{"formula": "In2GaSb3", "sg": "I-4m2", "xc": "PET-OMat-S (machine-learned potential)", "elastic stiffness c44 [GPa]": 26.61, "Poisson's ratio from the Hill-averaged bulk and shear moduli": 0.277, "empirical Vickers hardness estimate [GPa]": 2.932, "longitudinal wave speed c_L in a polycrystal [km s⁻¹]": 3.428, "v_t (polycrystal) [km s⁻¹]": 1.903, "θ_D from elastic constants [K]": 194.2}
{"formula": "tetragonal AgW4", "sg": "I4/mmm, no. 139", "xc": "EAM (force field)", "elastic stiffness c44 [GPa]": 141.0}
{"formula": "CuGaSe2", "sg": "P-4m2", "measured": "CuGaSe2 (chalcopyrite, I-42d): Debye temperature 275 K", "xc": "r2SCAN+rVV10", "elastic stiffness c44 [GPa]": 43.45, "Poisson's ratio from the Hill-averaged bulk and shear moduli": 0.313, "longitudinal wave speed c_L in a polycrystal [km s⁻¹]": 4.533, "v_t (polycrystal) [km s⁻¹]": 2.365, "θ_D from elastic constants [K]": 283.3}
{"formula": "rhombohedral Al2Ga3P4As", "sg": "R3m, no. 160", "xc": "SevenNet-l3i5 (machine-learned potential)", "elastic stiffness c44 [GPa]": 33.47}
{"formula": "tetragonal NbTa2B2", "sg": "P4/mbm, no. 127", "xc": "PET-OMat-S (machine-learned potential)", "elastic stiffness c44 [GPa]": 169.4, "maximum zone-centre phonon frequency ω_max of the modelled cell [cm⁻¹]": 612.3, "ΔH_mix relative to Nb3B2 (P4/mbm) and Ta3B2 (P4/mbm) [meV atom⁻¹]": 5.498, "Poisson's ratio from the Hill-averaged bulk and shear moduli": 0.241, "longitudinal wave speed c_L in a polycrystal [km s⁻¹]": 6.110, "v_t (polycrystal) [km s⁻¹]": 3.571}
{"formula": "trigonal NbTaCN", "sg": "P3m1, no. 156", "xc": "PET-OMat-S (machine-learned potential)", "elastic stiffness c44 [GPa]": 152.7}
{"formula": "trigonal SnSi2Ge3", "sg": "P3m1, no. 156", "xc": "PET-OMAD-S (machine-learned potential)", "elastic stiffness c44 [GPa]": 29.20}
{"formula": "tetragonal Pt4Ir", "sg": "I4/m, no. 87", "xc": "MACE-MPA-0 (machine-learned potential)", "elastic stiffness c44 [GPa]": 94.27}
{"formula": "tetragonal ZrHfGeSiO8", "sg": "I-4, no. 82", "xc": "MACE-MPA-0 (machine-learned potential)", "elastic stiffness c44 [GPa]": 72.99, "maximum zone-centre phonon frequency ω_max of the modelled cell [cm⁻¹]": 795.6, "ΔH_mix relative to Zr2GeSiO8 (I-4) and Hf2GeSiO8 (I-4) [meV atom⁻¹]": 1.825, "Poisson's ratio from the Hill-averaged bulk and shear moduli": 0.317, "longitudinal wave speed c_L in a polycrystal [km s⁻¹]": 7.135, "v_t (polycrystal) [km s⁻¹]": 3.696}
{"formula": "trigonal GaIn2B3N3P3", "sg": "P31m, no. 157", "xc": "PET-OMat-S+D3(BJ) (machine-learned potential)", "elastic stiffness c44 [GPa]": 57.54, "maximum zone-centre phonon frequency ω_max of the modelled cell [cm⁻¹]": 921.5}
{"formula": "trigonal WTiN", "sg": "P3m1, no. 156", "xc": "PET-MAD-S 1.6 (machine-learned potential)", "elastic stiffness c44 [GPa]": 66.16, "Poisson's ratio from the Hill-averaged bulk and shear moduli": 0.351, "longitudinal wave speed c_L in a polycrystal [km s⁻¹]": 5.868, "v_t (polycrystal) [km s⁻¹]": 2.813, "θ_D from elastic constants [K]": 411.3}
{"formula": "rhombohedral ordered MnS0.5Te0.5", "sg": "R3m, no. 160", "xc": "PET-OMat-S (machine-learned potential)", "elastic stiffness c44 [GPa]": 3.50, "Poisson's ratio from the Hill-averaged bulk and shear moduli": 0.387, "longitudinal wave speed c_L in a polycrystal [km s⁻¹]": 2.877, "v_t (polycrystal) [km s⁻¹]": 1.235, "θ_D from elastic constants [K]": 139.6}
{"formula": "rhombohedral HgCd3STe3", "sg": "R3m, no. 160", "xc": "GGA-PBEsol", "elastic stiffness c44 [GPa]": 12.53, "Poisson's ratio from the Hill-averaged bulk and shear moduli": 0.354, "longitudinal wave speed c_L in a polycrystal [km s⁻¹]": 3.164, "v_t (polycrystal) [km s⁻¹]": 1.505, "θ_D from elastic constants [K]": 159.3}
{"formula": "hexagonal Sn2CuAu", "sg": "P-6m2, no. 187", "xc": "MACE-MPA-0 (machine-learned potential)", "elastic stiffness c44 [GPa]": 23.56}
{"formula": "rhombohedral PdFe", "sg": "R-3m, no. 166", "xc": "MEAM (force field)", "elastic stiffness c44 [GPa]": 30.83}
{"formula": "tetragonal ordered Ta0.5Nb0.5C", "sg": "P4/mmm, no. 123", "xc": "PET-OMat-S (machine-learned potential)", "elastic stiffness c44 [GPa]": 130.4}
{"formula": "PbSi2N4", "sg": "R3m", "xc": "GFN1-xTB (tight binding)", "elastic stiffness c44 [GPa]": 113.0, "maximum zone-centre phonon frequency ω_max of the modelled cell [cm⁻¹]": 746.8}
{"formula": "Si3Ge2Sn", "sg": "P3m1", "xc": "SevenNet-0 (machine-learned potential)", "elastic stiffness c44 [GPa]": 22.37}
{"formula": "hexagonal NbHfN2", "sg": "P-6m2, no. 187", "xc": "PET-OMat-S (machine-learned potential)", "elastic stiffness c44 [GPa]": 121.4, "Poisson's ratio from the Hill-averaged bulk and shear moduli": 0.279, "longitudinal wave speed c_L in a polycrystal [km s⁻¹]": 6.645, "v_t (polycrystal) [km s⁻¹]": 3.680, "θ_D from elastic constants [K]": 544.6}
{"formula": "tetragonal ordered In0.6Ga0.4", "sg": "I4/mmm, no. 139", "xc": "PET-OMat-S (machine-learned potential)", "elastic stiffness c44 [GPa]": 8.52}
{"formula": "CuAu-ordered AgInSe2", "sg": "P-4m2", "measured": "AgInSe2 (I-42d): longitudinal speed of sound 3.3 km/s (by ultrasonic resonance interference, on a polycrystal); AgInSe2 (chalcopyrite, I-42d): Debye temperature 138 K (single crystal); AgInSe2 (tetragonal chalcopyrite, I-42d): transverse speed of sound 1.515 km/s (ceramic, ultrasonic resonance interference)", "xc": "r²SCAN", "elastic stiffness c44 [GPa]": 18.09, "Poisson's ratio from the Hill-averaged bulk and shear moduli": 0.378, "longitudinal wave speed c_L in a polycrystal [km s⁻¹]": 3.519, "v_t (polycrystal) [km s⁻¹]": 1.559, "θ_D from elastic constants [K]": 172.5}
{"formula": "HfZrGe2O8", "sg": "I-4", "xc": "MACE-MPA-0+D3(BJ) (machine-learned potential)", "elastic stiffness c44 [GPa]": 77.63, "Poisson's ratio from the Hill-averaged bulk and shear moduli": 0.312}
{"formula": "trigonal ordered Ga0.5Al0.5Bi", "sg": "P3m1, no. 156", "xc": "SevenNet-l3i5 (machine-learned potential)", "elastic stiffness c44 [GPa]": 9.76}
{"formula": "tetragonal ordered Sc0.8In0.2N", "sg": "I4/m, no. 87", "xc": "PET-OMAD-S (machine-learned potential)", "elastic stiffness c44 [GPa]": 143.4}